NaGaSTe (No. 9), lattice parameters set to AgGaSTe values / HSE06 / computed energy band gap 2.92 eV
VPt (P4/mmm), +1.5% biaxial strain in the (100) plane / PET-OMat-S (machine-learned potential) (remark: without LO-TO splitting) / maximum zone-center phonon frequency (no LO-TO splitting) 200 cm-1
LiZnAs (P4/nmm) / N12 / conduction-band effective mass 0.59 m0
Cs2Sr2PBi (P4mm) / vdW-DF3-opt1 / computed energy band gap 0.98 eV
Mg₂Hf₂GeO₈ (No. 5) / mBEEF (remark: doubtful) / directionally averaged hole effective mass (harmonic mean) 2.209 m0
NaInS2 (R-3m) / PBEsol / formation energy -0.91 eV atom⁻¹
Cu (Fm-3m), +1.5% biaxial strain in the (110) plane / LDA / DOS within ~0.2 eV of E_F 0.289 states/eV per atom / mean magnitude of the group velocity on the Fermi surface 11.15 10⁵ m/s / Drude plasma energy ħω_p averaged over directions 9.242 eV / orientationally averaged ρλ figure of merit 6.456 10⁻¹⁶ Ω m² / strain energy 4.618 meV/atom / mean in-plane stress (negative in compression) 4.555 GPa; vs measured: unstrained Cu (Fm-3m): plasma energy = 8.7 eV (Drude fit with constant interband permittivity)
B3As2Sb (Imm2) / r2SCAN / a-axis lattice constant 3.494 Å / lattice parameter b 10.48 Å / lattice parameter c 4.949 Å / D_calc 5.571 g/cc / average nearest-neighbor distance 2.099 Å / distance from boron to the closest atom in its first coordination shell 2.072 Å
sulphur (No. 63) / r²SCAN+D3(BJ) (remark: without LO-TO splitting) / maximum zone-center phonon frequency (no LO-TO splitting) 746 cm-1; vs measured: S (orthorhombic S8, Fddd): highest zone-centre phonon = 470 cm⁻¹ (powder, Raman)
Sc₂RuZn₂ (No. 139) / BLYP / V/N 18.1 Å^3/atom
Hf2TaV3N6 (R32), on the lattice of Hf2TaNb3N6 / WC / computed energy band gap 0.00 eV
AsP (No. 164) / HSE06+D3(BJ) / V/N 20.7 Å^3/atom
Ba₂Rh₂Zn (No. 166), (0001) plane strained biaxially by -0.8% / PET-OMat-S (machine-learned potential) (remark: without LO-TO splitting) / maximum zone-center phonon frequency (no LO-TO splitting) 209 cm-1
GaAl₂In₂BAs₆ (No. 8) / r2SCAN / D_calc 4.928 g/cc / average nearest-neighbor distance 2.360 Å / a-axis lattice constant 20.93 Å / lattice parameter b 3.977 Å / lattice parameter c 6.586 Å / ∠(a, c) of the conventional cell 90.09 degrees
Rb₂PbCd₂Te₄ (No. 12) / PBEsol / V/N 35.8 Å^3/atom
Gd₂Ni₂Si₅Ge (No. 38) / PBEsol / D_calc 6.734 g/cc / average nearest-neighbor distance 2.408 Å / a-axis lattice constant 5.828 Å / lattice parameter b 5.828 Å / lattice parameter c 9.364 Å / mean distance d_avg of the 5 nearest atoms from the Ni site 2.265 Å
Mg₂Cd₂SSe₃ (No. 156) / WC / conduction-band effective mass 0.14 m0
Mn₄Fe₂GeSi (No. 115), at 8 GPa / PBEsol+DMFT / maximum long-time d-shell magnetic moment in the paramagnetic phase 2.534 μB / largest instantaneous d-electron local moment 2.919 μB
scandium dioxide (No. 2), +3% strain along the [001] axis, no transverse cell relaxation / r2SCAN / average nearest-neighbor distance 1.918 Å / distance from scandium to the closest atom in its first coordination shell 2.045 Å / longest Sc–neighbour distance in the first coordination sphere 2.325 Å
RbCa₂Cl₅ (No. 71), under +2.4% shear between [010] and [100] / mBEEF / strain energy 0.254 meV/atom / shearing stress 0.148 GPa
LiZn₂GaMg (No. 119) / HISS / frequency of the lowest Γ-point optical mode (negative values denote imaginary frequencies) 63.53 cm-1
Ca3MgRh4N4 (I-42m) / PBEsol / transverse acoustic velocity v_T in polycrystalline form 3.073 km s⁻¹ / elastic-constant Debye temperature T_D 415.3 K
CaLa₂Zn₃ (No. 123) / PBEsol / V/N 24.8 Å^3/atom
CsRbCaH4 (I4mm) / r2SCAN (remark: without LO-TO splitting) / maximum zone-center phonon frequency (no LO-TO splitting) 1095 cm-1
V3Cu (Cmmm), at 10 GPa / PBEsol (remark: without LO-TO splitting) / maximum zone-center phonon frequency (no LO-TO splitting) 312 cm-1
CaTl₂I₄ (No. 12), at 3 GPa / PBEsol / D_calc 6.776 g/cc / average nearest-neighbor distance 3.097 Å / distance from thallium to the closest atom in its first coordination shell 3.306 Å / longest Tl–neighbour distance in the first coordination sphere 3.488 Å / dilatation ΔV/V -17.10 %
Sr₂IrRhIn₄ (No. 38) / PBEsol / frequency of the lowest Γ-point optical mode (negative values denote imaginary frequencies) 75.39 cm-1
SrCaTi₂O₆ (No. 44) / MACE-MPA-0 (machine-learned potential) / formation energy -3.28 eV atom⁻¹
antifluorite distrontium silicide, (001) plane strained biaxially by -1.6% / GAM / computed minimum direct band gap 0.204 eV
BaCu₂S₂ (No. 164) / HSE06 / formation energy -1.07 eV atom⁻¹
CuIn₂AsSe₂ (No. 119), +3% biaxial strain parallel to (001), zero out-of-plane strain / r2SCAN / strain energy 17.79 meV/atom / mean in-plane stress (negative in compression) 3.425 GPa
ZnTa3B8 (P6/mmm) / PET-OMat-S (machine-learned potential) / V/N 9.3 Å^3/atom